First-principles data

In₂SeS [No. 186] was studied in PBEsol+D3 (remark: without LO-TO splitting), where its top zone-centre optical mode equals 281 1/cm. Within GFN1-xTB (tight binding), a two-dimensional crystal of W₃S₄Se₂ is found to have a CBM effective mass of 0.42 m_e. Sn₂SSeTe₂ [No. 156] was studied in LDA (remark: doubtful: it includes the strain energy of another functional's geometry), where its formation energy from the elements equals -0.07 eV per atom. WTiSe₂Te₂ [No. 187] (+1.5% biaxial strain in the (0001) plane, other dimensions held) was studied in rev-vdW-DF2, where its mean nearest-neighbour distance equals 2.675 Å, its min. Ti–1NN distance equals 2.602 Å and its maximum distance from Ti to its first-shell neighbors equals 2.602 Å. AgTe₃ (silver telluride) [No. 229] was studied in PBE (remark: doubtful), where its average DOS within approximately ±0.2 eV of the Fermi level equals 0.415 states/eV per atom and its mean carrier speed at the Fermi energy equals 8.083 10⁵ m/s. HgGaAlO₄ (mercury gallium aluminum oxide) [No. 160] (+3% shear strain between [11-20] and [0001]) was studied in PBEsol (remark: doubtful: the cells may differ in a second way, such as a distortion that only some of them made, so their differences needn't come from the stated change), where its mean nearest-neighbour distance equals 1.953 Å, its min. Al–1NN distance equals 1.969 Å and its maximum distance from Al to its first-shell neighbors equals 2.081 Å. Within PBE, Zn₂Hg₂S₂TeSe [No. 6] (-1.5% biaxial strain in the (001) plane, other dimensions held) is found to have a mean nearest-neighbour distance of 2.447 Å, a min. S–1NN distance of 2.325 Å and a maximum distance from S to its first-shell neighbors of 2.593 Å. Within PBE, TaNiAl2 [I4/mmm] is found to have an average DOS within approximately ±0.2 eV of the Fermi level of 0.834 states/eV per atom and a mean carrier speed at the Fermi energy of 2.648 10⁵ m/s. Cd2Hg3Se2Te3 [Imm2] (-1.5% biaxial strain in the (001) plane) was studied in PBE, where its average volume per atom equals 34.0 A^3/atom. rock salt CsI was studied in LDA, where its reciprocal of the direction-averaged inverse hole effective mass equals 0.952 m_e. Ho₃FeB₇ (holmium iron boride) [No. 63] was studied in PBE, where its lattice parameter a equals 3.400 Å, its unit-cell parameter b equals 15.62 Å and its c equals 9.261 Å. Within rev-vdW-DF2, HfZr2S3Se3 [P3m1] (-3% uniaxial strain along [11-20]) is found to have an average volume per atom of 23.2 A^3/atom. intermetallic MnFe₃ [No. 10] was studied in PET-OMat-S (machine-learned potential), where its bulk modulus B_0 equals 172 GPa. Within SCAN, a two-dimensional crystal of HfSn₂S₅Se (-0.75% biaxial strain in its plane) is found to have a calculated E_g^dir of 1.576 eV. Pt7FeNi8 [Fmmm] was studied in PBEsol, where its net magnetization equals 0.67 μ_B/atom. alpha-AgF₂ [No. 61] was studied in r²SCAN+D3(BJ), where its average DOS within approximately ±0.4 eV of the Fermi level equals 0.502 states/eV per atom. Within GW (G0W0@PBE), PbHgSe2 [P3m1] is found to have a calculated E_g^dir of 0.947 eV. TiRuNiSi₂ (titanium ruthenium nickel silicide) [No. 119] was studied in LDA, where its calculated bandgap equals 0.00 eV. Within r2SCAN, TiW₂NbO₈ (titanium tungsten niobium oxide) [No. 47] (+1% uniaxial strain along [010]) is found to have an average volume per atom of 11.2 A^3/atom. Ba₃CdF₈ (barium cadmium fluoride) [No. 6] (+2.4% uniaxial strain along [100]) was studied in PBEsol, where its lattice parameter a equals 6.772 Å, its unit-cell parameter b equals 3.965 Å, its c equals 7.464 Å, its density ρ equals 5.619 g cm⁻³, its mean nearest-neighbour distance equals 2.431 Å and its min. Ba–1NN distance equals 2.490 Å. Within rSCAN, intermetallic Pd₃Ag₃Sn₂ [No. 25] (-2.4% biaxial strain in the (100) plane) is found to have an average DOS within approximately ±0.2 eV of the Fermi level of 0.361 states/eV per atom and an average in-plane stress (σ_xx + σ_yy)/2 (tensile > 0) of -4.728 GPa. NaKHgTe₂ (sodium potassium mercury telluride) [No. 115] was studied in PBEsol (remark: doubtful), where its C44 equals 1.75 GPa, its Hill-averaged Poisson ratio equals 0.438, its longitudinal wave speed c_L in a polycrystal equals 2.434 km s⁻¹, its polycrystalline transverse sound velocity equals 0.808 km s⁻¹ and its Debye temperature derived from elastic moduli equals 82.62 K. Within PBE, rhombohedral BaTiO₃ (+2% biaxial strain in the (0001) plane) is found to have a reciprocal of the direction-averaged inverse hole effective mass of 1.398 m_e. Within PET-OMat-S (machine-learned potential), Ga₄Al₄N₇As [No. 6] (+0.8% uniaxial strain along [100]) is found to have an average volume per atom of 12.5 A^3/atom. HfZr₃O₈ (hafnium zirconium oxide) [No. 115] (-0.8% biaxial strain in the (001) plane) was studied in PBE, where its calculated E_g^dir equals 4.214 eV. Within PBE, ZnHfO₃ (zinc hafnium oxide) [No. 8] is found to have an average distance from the Zn site to its first coordination shell of 2.368 Å. Within PBE, H₄MgO₂BrCl [No. 8] is found to have a density ρ of 2.193 g cm⁻³, a mean nearest-neighbour distance of 1.398 Å, a lattice parameter a of 8.322 Å, a unit-cell parameter b of 8.663 Å, a c of 3.837 Å and a β (conventional cell) of 105.9 deg. Within HSE06@PBE, Li2HfN2 [P-3m1] is found to have a calculated E_g^dir of 3.919 eV. Rb₄SnPtBr₁₂ (rubidium tin platinum bromide) [No. 164] was studied in PBEsol, where its CBM effective mass equals 0.48 m_e. WMoTeSe₃ [No. 1] was studied in rVV10 (remark: doubtful: it relaxed to a cell whose proportions differ from the given one's by over 8%), where its average volume per atom equals 22.7 A^3/atom. Within r2SCAN, hexagonal close-packed Os is found to have an average volume per atom of 14.0 A^3/atom. Experiment gives it a volume of 13.98 Å³/atom (diffraction). ZrAlC₂ (zirconium aluminum carbide) [No. 123] was studied in PBEsol, where its bulk modulus B_0 equals 198 GPa.